First-principles data

Within r²SCAN+rVV10, the reaction aniline → C6H6N* + H* (by C-H scission) on bare Ta(110) (1.23 nm² cell) (remark: this method missed its lab check on barriers) is found to have a ΔE‡ (from the adsorbed state) of 0.54 eV and an energy of the transition state with respect to the separated reactants of -3.37 eV.
Within rev-vdW-DF2, SiH3SiH2 on Si-terminated C54 TiSi2(111) with a preadsorbed chlorine density of 10.3 × 10¹⁴ atoms/cm² (slab cell with a surface area of 1.36 nm²) (remark: this method missed its lab check on clean surfaces; the surface itself rearranges; the layer rearranges into a higher form than its reference, and a lower one may exist; the layer has a lower arrangement that the search missed; may include a further rebuilding of the surface) is found to have a reaction energy of formation from gaseous SiH4 and gaseous H2 of -0.26 eV and an adsorption energy difference from the bare surface (positive if weaker) of 0.27 eV.
a single W atom on freestanding graphene with a double vacancy (at its landing site) was studied in r²SCAN+rVV10 (remark: this method missed its lab check), where its out-of-plane distance from the center plane of the sheet equals 0.79 Å.
Within r2SCAN meta-GGA, cubic perovskite BaNbO3 is found to have a unit cell dimension a of 4.100 Å. Measurements on it find a = 4.039 Å (diffraction).
An O atom (bonded to 3 In and 1 Ga at 2.01 to 2.20 Å) in amorphous In-Ga-Zn oxide (In:Ga:Zn = 10:1:1) (defect-free, quenched sample 3) was studied in LAK on r²SCAN geometries (remark: such values missed their lab check; a learned potential made the glass), where its nuclear quadrupole coupling constant C_Q of ¹⁷O equals -1.77 MHz.
A Ga atom (bonded to 4 O and 1 H; to 4 O without the defect; 2.03 Å from the defect) at interstitial H (charge -1; as H on metal; nearest metals Ga at 1.6 Å, Ga at 2.0 Å, In at 2.6 Å, Zn at 3.5 Å and Zn at 3.5 Å) in amorphous InGaZnO4 cooled from the melt at 270 K/ps was studied in HSE06 on r²SCAN geometries (remark: such values missed their lab check; a learned potential made the glass; usually not the lowest form at this charge), where its ⁷¹Ga C_Q equals -35.6 MHz.
Within transition-state theory on r²SCAN+rVV10, the reaction GeH4(g) + H* → GeH3* + H2(g) (exchange with a surface group; the molecule's Ge atom gives one of its own H atoms to the leaving group, and takes the surface's) at a surface Si atom on hydrogen-passivated silicon (001) 2×1 surface with one buried C atom just under the reaction site (in-plane supercell area 2.36 nm²) (remark: not checked against measurements) is found to have a log10 of the number of barrier crossings per second per free site from the gas at 1 Torr, 400 °C of -9.2, a log10 of the number of barrier crossings per second per free site from the gas at 1 Torr, 600 °C of -5.8, a log10 of the number of barrier crossings per second per free site from the gas at 1 Torr, 800 °C of -3.7 and a log10 of the number of barrier crossings per second per free site from the gas at 1 Torr, 1000 °C of -2.2.
Within harmonic transition-state theory on r²SCAN+rVV10//rev-vdW-DF2, the reaction Rh(C2H4)2(Cp)* → Rh(C2H4)(Cp)* + C2H4* on Rh(111) precovered with 10.2 O per nm² (1.57 nm² cell) (remark: the same calculation in rev-vdW-DF2 missed its lab check on clean surfaces' barriers; any barrier to entering the layer is left out; the slab's lower magnetic state isn't used; may be too fast, as any rise to the separated fragments isn't counted) is found to have a log10 of the reactive uptake coefficient at 300 °C, excluding site blocking by the layer of 0.0.